Computed values

- ordered AlAs₀.₇₅Sb₀.₂₅ (P3m1): PBEsol mean electron effective mass 0.15 electron masses
- PdCd₂ (I4/mcm): PBE (remark: doubtful) density of states within about 0.2 eV of the Fermi level 0.257 states/eV per atom
- NbTaC2 (P4/mmm): r2SCAN (remark: without LO-TO splitting) highest zone-center phonon frequency 594 cm⁻¹
- ordered Sn₀.₅Si₁.₅GeC (Pmm2), ε_biax = +1.6% in the (001) plane: PBEsol (remark: doubtful) energy relative to the unstrained cell 3.367 meV/atom
- V₂PtNiSi₂ (R3m): SCAN volume 14.6 Å³ per atom
- L11 NiCu (R3̄m): PBE mean Fermi velocity 3.582 10⁵ m/s, largest spin moment on one atom 0.178 μB
- WZ indium(III) phosphide, (0001) biaxial strain, ε∥ = +2%, ε⊥ = 0: GFN1-xTB (tight binding) (remark: without LO-TO splitting) highest zone-center phonon frequency 317 cm⁻¹ [experimental value: unstrained InP (zinc blende (B3), F-43m): highest zone-centre phonon 306.9 cm⁻¹ (confocal micro-Raman)]
- CoPt₂Ni (Cmmm), ε_biax = +0.75% in the (100) plane: PBE (remark: not the ground state) density of states within about 0.4 eV of the Fermi level 1.514 states/eV per atom, largest spin moment on one atom 1.887 μB